{"compound": "B1 ZnO", "measured": "ZnO (P63mc): band gap = 3.37 eV (300 K)", "method": "HSE06", "calculated smallest direct gap [eV]": 3.731}
{"compound": "Ge3Si3N8", "space_group": "Imm2", "system": "+1% biaxial strain in the (001) plane", "method": "optB86b-vdW", "calculated smallest direct gap [eV]": 2.211}
{"compound": "Mg2ZnO3", "space_group": "I4/mmm", "system": "+0.8% strain applied along the [100] axis", "method": "PBE0@PBE", "calculated smallest direct gap [eV]": 5.712}
{"compound": "WMo2S6", "space_group": "Cm", "system": "+3% biaxial strain in the (001) plane, other dimensions held", "method": "PBE0@PBE", "calculated smallest direct gap [eV]": 1.577}
{"compound": "LaAlSc2O6", "space_group": "P-3m1", "method": "PBE", "calculated smallest direct gap [eV]": 3.114}
{"compound": "SiO2", "space_group": "I-4", "measured": "SiO2 (P42/mnm): optical gap = 8.75 eV (single crystal, 290 K, optical absorption threshold)", "method": "PBEsol+D3(BJ)", "calculated smallest direct gap [eV]": 5.879}
{"compound": "ordered Cs0.5Li0.5TaO3", "space_group": "Fm-3m", "system": "2.5 GPa", "method": "HSE06@PBE", "calculated smallest direct gap [eV]": 3.911}
{"compound": "wurtzite GaAs", "system": "applied [11-20]–[1-100] shear of +2.25%", "measured": "unstrained GaAs (F-43m): band gap = 1.42 eV (300 K, bulk)", "method": "HSE06@PBE", "calculated smallest direct gap [eV]": 1.136}